Crystal  Symmetry  System  experimental value  Functional  Remark  Result
Cs2SeF2Cl4  I4/mmm, tetragonal  uniaxially strained by +1.5% along [110]  -  LDA  -  volume 24.2 Å³/atom
AuPtPd2  P4/mmm, tetragonal  -  -  SevenNet-0 (machine-learned potential)  -  lowest optical phonon at the zone centre (negative if imaginary) 57.89 cm⁻¹
Hf3V3C2N4  P3m1  -  -  GGA-PBEsol  -  energy of formation -1.22 eV/atom
ZnPdRhHf  I-4m2, tetragonal  -  -  r²SCAN  -  energy of formation -0.79 eV/atom
Fe4MgCaO6  C2/m, monoclinic  -  -  r²SCAN  -  energy of formation -1.83 eV/atom
PbHf2GeO8  Cmmm, orthorhombic  -  -  GGA-PBEsol  -  mean electron mass 0.27 m_e
AgBaI5Br  P1, triclinic  -  -  HSE06  without LO-TO splitting  top optical phonon 166 cm-1
Sn2Zn2SSe3  R3m  -  -  r²SCAN  without LO-TO splitting  top optical phonon 293 cm-1
ferroelectric NbLiO3  R3c, rhombohedral  -  optical gap = 3.68 eV (direct, stoichiometric composition)  GGA-PBEsol  -  calculated band gap 3.50 eV
Ga3InAsSb3  Cm, monoclinic  -  -  r²SCAN  -  lattice constant a 6.274 Å; lattice constant b 5.477 Å; lattice constant c 10.90 Å; density 6.775 g/cm³; mean distance to the nearest neighbour 2.771 Å; β of the conventional cell 91.05 °
hcp Rh  -  at p = 8 GPa  -  r²SCAN  doubtful  mean Fermi velocity 4.058 10⁵ m/s
cubic Hf3N4  -  uniaxially strained by -1.5% along [110]  unstrained Hf3N4 (I-43d): band gap = 1.8 eV (at an unstated temperature, by x-ray absorption and emission)  GW (G0W0 from r²SCAN)  -  calculated smallest direct gap 1.592 eV
CaF2-type NiSi2  -  uniaxially strained by +2% along [110]  unstrained NiSi2 (Fm-3m): plasma energy = 4.6 eV (Drude fit to optical constants)  r²SCAN+rVV10  -  density of states within about 0.2 eV of the Fermi level 0.272 states/eV per atom; mean Fermi velocity 6.547 10⁵ m/s; Drude plasma energy (mean over directions) 5.333 eV; resistivity times mean free path, ρλ (mean over directions) 13.88 10⁻¹⁶ Ω m²; energy relative to the unstrained cell 1.966 meV/atom; uniaxial stress, positive in tension 2.945 GPa
zinc-blende BeS  F-43m, cubic  uniaxially strained by +2% along [001]  -  PET-OMat-S (machine-learned potential)  -  volume 14.6 Å³/atom
SnPbSc2O6  R3, rhombohedral  (0001) in-plane biaxial strain of +2%  -  GGA-PBEsol  -  lowest optical phonon at the zone centre (negative if imaginary) 76.65 cm⁻¹
NiSn4  I4/mmm  +1.2% biaxial strain in the (001) plane  -  r²SCAN  -  strain normal to the (001) plane -0.605 %